Task: estimate the optB88-vdW result for the strontium hafnium nitride SrHf2N3 (space group C2/m).
Answer: density of states within about 0.4 eV of the Fermi level 0.258 states/eV per atom

Q: What does HSE06 hybrid DFT give for a sheet of HfZrTa2Se8?
A: The density of states within about 0.4 eV of the Fermi level is 0.325 states/eV per atom.

Q: What does r2SCAN+SOC give for Sc-site Mo in Sc2AsS (space group R-3m) (1 of 14 replaced)?
A: The density of states within about 0.4 eV of the Fermi level is 0.359 states/eV per atom.

Task: estimate the HISS result for B-site C (5-fold site) in strontium rhodium boride Sr3Rh8B6 (space group Fmmm) (1 of 12 replaced).
Answer: density of states within about 0.4 eV of the Fermi level 0.163 states/eV per atom

Q: What does r2SCAN meta-GGA give for Ga substituting for Zn in ZnInGeAs3 (space group Cm) (1 in 6)?
A: The density of states within about 0.4 eV of the Fermi level is 0.078 states/eV per atom.

Q: What does HISS give for Nb-site Zr in Cr3Si-type Nb3Rh (1 of 24 replaced)?
A: The density of states within about 0.4 eV of the Fermi level is 0.450 states/eV per atom.

Task: estimate the MS2 result for the Ca-Au-Al compound CaAuAl (space group P31m).
Answer: density of states within about 0.4 eV of the Fermi level 0.521 states/eV per atom

Task: estimate the GGA-PBEsol result for La5Ag2Sb (space group I4/mcm).
Answer: density of states within about 0.4 eV of the Fermi level 1.311 states/eV per atom

Q: What does r2SCAN meta-GGA give for Y2NiAl (space group P4/mmm)?
A: The density of states within about 0.4 eV of the Fermi level is 0.591 states/eV per atom.

Task: estimate the r2SCAN meta-GGA result for the Au-Cu compound Au13Cu2 (space group P-1) (remark: doubtful).
Answer: density of states within about 0.4 eV of the Fermi level 0.247 states/eV per atom

Task: estimate the HISS result for Sn-site Au in Ti-Sn compound Ti2Sn (space group P6_3/mmc) (1 of 12 replaced) (remark: doubtful: the cell isn't fully relaxed).
Answer: density of states within about 0.4 eV of the Fermi level 0.424 states/eV per atom

Q: What does GGA-PBEsol give for Sb-site Si in zirconium ruthenium antimonide Zr5RuSb3 (space group P6_3/mcm) (1 of 12 replaced)?
A: The density of states within about 0.4 eV of the Fermi level is 0.697 states/eV per atom.

Task: estimate the r2SCAN meta-GGA result for the Hf-Fe-Ni compound Hf6FeNi (space group Fmmm) (remark: doubtful: a missing or small moment may come from starting with too little spin, or none).
Answer: density of states within about 0.4 eV of the Fermi level 0.943 states/eV per atom

Q: What does HSE12s give for the palladium nickel germanide PdNi2Ge4 (space group R-3m)?
A: The density of states within about 0.4 eV of the Fermi level is 0.270 states/eV per atom.

Q: What does HSE06 hybrid DFT give for the Ti-Zn compound TiZn (space group P4/mmm)?
A: The density of states within about 0.4 eV of the Fermi level is 0.677 states/eV per atom.

Task: estimate the HSE06 hybrid DFT result for a neutral Pb-on-Zr antisite (5-fold site) in Zr-Pb compound Zr5Pb3 (space group P6_3/mcm) (periodic cell with 32 atoms).
Answer: density of states within about 0.4 eV of the Fermi level 0.513 states/eV per atom

Q: What does optB88-vdW give for Li substituting for Mg (next to 1 Au, 8 Mg and 3 Pt) in Mg7Pt2Au2 (space group Imm2) (7.14% Li)?
A: The density of states within about 0.4 eV of the Fermi level is 0.330 states/eV per atom.

Task: estimate the r2SCAN meta-GGA result for Fe3Si (space group Fm-3m).
Answer: density of states within about 0.4 eV of the Fermi level 0.744 states/eV per atom, spin polarisation near the Fermi level -42.61 % and largest spin moment on one atom 2.654 μB
Experiment gives it an ordered moment of 2.2 μB (for Fe).

Q: What does SCAN+rVV10 give for the Ta-W compound Ta5W3 (space group P4/mmm)?
A: The density of states within about 0.4 eV of the Fermi level is 0.889 states/eV per atom.

Task: estimate the GGA-PBEsol result for Ta4GaTe4S4 (space group F-43m).
Answer: density of states within about 0.4 eV of the Fermi level 0.600 states/eV per atom

Q: What does r2SCAN meta-GGA give for a neutral P vacancy in YRh5SnP2 (space group P4/mmm) (36-atom cell)?
A: The density of states within about 0.4 eV of the Fermi level is 0.505 states/eV per atom.

Q: What does r2SCAN meta-GGA give for HfRhAs (space group Pnma)?
A: The density of states within about 0.4 eV of the Fermi level is 0.218 states/eV per atom.

Task: estimate the GGA-PBEsol result for a neutral missing Ru atom in ytterbium ruthenium silicide YbRu2Si2 (space group I4/mmm) (periodic cell with 25 atoms) (remark: doubtful: the average over energy may be far from the value at the Fermi level itself, and can even change the other way).
Answer: density of states within about 0.4 eV of the Fermi level 3.029 states/eV per atom

Q: What does r2SCAN meta-GGA give for Ni-site Ag (site 2 of 4) in Mn-Fe-Ni compound Mn2Fe5Ni7 (space group P4/mmm) (14.3% Ag-doped)?
A: The density of states within about 0.4 eV of the Fermi level is 0.585 states/eV per atom, the spin polarisation near the Fermi level is -42.09 % and the largest spin moment on one atom is 3.481 μB.